* tetragonal CaScAl6 [P4/mmm], biaxially strained by -1.5% in the (001) plane: PET-OMat-S (machine-learned potential) ΔE vs. the undeformed cell 4.071 meV atom⁻¹, direction-averaged in-plane stress σ_ip (positive for tension) -2.449 GPa
* tetragonal Ce2Co2SnGeH2 [P4mm]: DFT-r2SCAN DOS within ~0.2 eV of E_F 1.206 states/eV per atom
* TiAl3-type VPt3, AFM, alternating (101) planes: DFT-r2SCAN DOS within ~0.4 eV of E_F 0.912 states/eV per atom, max. atomic spin moment m_s 0.975 μ_B; vs lab value: VPt3 (phase not stated): ordered moment 1 μB (for V, 1.7 K, atomically ordered)
* rhombohedral LiNbO3 [R-3c], same cell size and shape as LiUO3: PBEsol+U calculated band gap E_g 1.65 eV; vs lab value: unstrained LiNbO3 (R3c): band gap 4.0 eV (approximate)
* triclinic InPd4BiSb2 [P1]: BEEF-vdW (remark: doubtful: it includes the strain energy of another functional's geometry) ΔH_f -0.36 eV atom⁻¹
* triclinic Ta2O5 [P-1]: HSE06+D3 (remark: doubtful: a label or description may not fit the structure that was computed) volume per atom 13.7 Å³ per atom; vs lab value: Ta2O5 (Pmmm): volume 12.73 Å³/atom (diffraction)
* hexagonal TaW2C2 [P63/mmc]: LAK DOS within ~0.2 eV of E_F 0.489 states/eV per atom
* TiFe3Cd2 [P4/mmm]: PET-OMat-S (machine-learned potential) modulus of rigidity (Hill average) 34.82 GPa, isotropic Young's modulus in the Voigt–Reuss–Hill (VRH) scheme 92.35 GPa, second-order elastic constant C11 114.8 GPa, second-order elastic constant C12 66.10 GPa, second-order elastic constant C13 82.77 GPa, second-order elastic constant C33 103.2 GPa
* orthorhombic PbCd4S3Se2 [Imm2]: DFT-HSE06 calculated minimum direct band gap 1.829 eV, harmonic mean of the directional hole effective masses 1.582 mₑ
* monoclinic Pd8AuGe2 [C2/m], (001) in-plane biaxial strain of +3%, no out-of-plane cell relaxation: DFT-PBEsol DOS within ~0.4 eV of E_F 0.517 states/eV per atom, direction-averaged in-plane stress σ_ip (positive for tension) 9.243 GPa
* tetragonal LiAgWO4 [I-4]: DFT-PBEsol modulus of rigidity (Hill average) 9.82 GPa, isotropic Young's modulus in the Voigt–Reuss–Hill (VRH) scheme 27.17 GPa, second-order elastic constant C11 45.72 GPa, second-order elastic constant C12 28.47 GPa, second-order elastic constant C13 40.35 GPa
* tetragonal Au3AgIn3Sb2 [I-4m2], (110) in-plane biaxial strain of -3%, no out-of-plane cell relaxation: DFT-PBEsol DOS within ~0.2 eV of E_F 0.264 states/eV per atom, ΔE vs. the undeformed cell 24.54 meV atom⁻¹, direction-averaged in-plane stress σ_ip (positive for tension) -6.068 GPa
* Be2Sn2P3Bi [C2]: DFT-PBEsol volume per atom 21.8 Å³ per atom
* tetragonal USbTe [I4/mmm]: DFT (LDA) ΔH_f -0.39 eV atom⁻¹
* In4Ga2Se5S [P3m1], -1.2% uniaxial strain along [1-100]: PET-MAD-S 1.6+D3(BJ) (machine-learned potential) ΔE vs. the undeformed cell 0.805 meV atom⁻¹, uniaxial stress (+ tensile, − compressive) -0.815 GPa
* hexagonal SnSi2 [P6422]: DFT-PBEsol (remark: doubtful) DOS within ~0.2 eV of E_F 0.532 states/eV per atom
* trigonal ZrTi2SnS8 [P3m1]: r²SCAN+rVV10 conduction-band effective mass 1.08 mₑ
* tetragonal HgVC4N4S4 [I-4]: MACE-MPA-0 (machine-learned potential) (remark: doubtful: it relaxed to a cell whose proportions differ from the given one's by over 8%) volume per atom 23.4 Å³ per atom
* monoclinic Cs2PbZn2S4 [C2/m], biaxially strained by +0.8% in the (001) plane: revPBE0 calculated minimum direct band gap 3.330 eV, optical transition energy (median) 7.040 eV
* C5H5BO4 [P21/c], -2.4% biaxial strain in the (001) plane: rVV10 harmonic mean of the directional hole effective masses 2.165 mₑ, ΔE vs. the undeformed cell 1.509 meV atom⁻¹, direction-averaged in-plane stress σ_ip (positive for tension) -1.093 GPa
* monoclinic Sc4AsS4 [C2/m], ε = +4.5% along [100], all other strain components zero: DFT-r2SCAN DOS within ~0.2 eV of E_F 0.288 states/eV per atom, ΔE vs. the undeformed cell 15.20 meV atom⁻¹, uniaxial stress (+ tensile, − compressive) 5.104 GPa
* cubic Mg3GeO [Pm-3m]: DFT-r2SCAN ΔH_f -1.20 eV atom⁻¹
* triclinic C22H12N2O2S [P-1], under 1 GPa pressure: rVV10 (remark: without LO-TO splitting) maximum zone-center phonon frequency (no LO-TO splitting) 3187 cm⁻¹
* rhombohedral LaY3Zn3Ga [R-3m], R-3m configuration, 25% heteroatomic pairs: DFT-HSE06 calculated band gap E_g 0.00 eV
* rhombohedral Cd3MgS2Te2 [R3m]: MACE-MPA-0 (machine-learned potential) (remark: without LO-TO splitting) maximum zone-center phonon frequency (no LO-TO splitting) 318 cm⁻¹
* monoclinic Hf6AlGa2N3 [C2/m]: PET-MAD-S 1.6 (machine-learned potential) ΔH_f -1.18 eV atom⁻¹
* monoclinic Cd3S2Te [Cm], biaxially strained by +3% in the (001) plane: PBE0-1/3 calculated minimum direct band gap 2.586 eV
* trigonal ZrW2Se8 [P-3m1]: rVV10 calculated minimum direct band gap 0.400 eV
* tetragonal CeIrAl4Ga2 [P4/mmm]: mBEEF (remark: doubtful: a missing or small moment may come from starting with too little spin, or none) DOS within ~0.2 eV of E_F 0.774 states/eV per atom
* NaGaCr2O8 [C2/m], +3.6% biaxial strain in the (100) plane: DFT-HSE06 first-shell Ga bond distance (max.) 2.009 Å, lattice strain Δd/d_0 of the (100) planes -2.095 %
* C4MnNS5 [C2/c], at 2 GPa: HLE17 calculated minimum direct band gap 1.254 eV
* monoclinic WMoSSe3 [Pm], +0.8% uniaxial deformation along [010]: rev-vdW-DF2 harmonic mean of the directional hole effective masses 0.908 mₑ, ΔE vs. the undeformed cell 0.662 meV atom⁻¹, uniaxial stress (+ tensile, − compressive) 1.422 GPa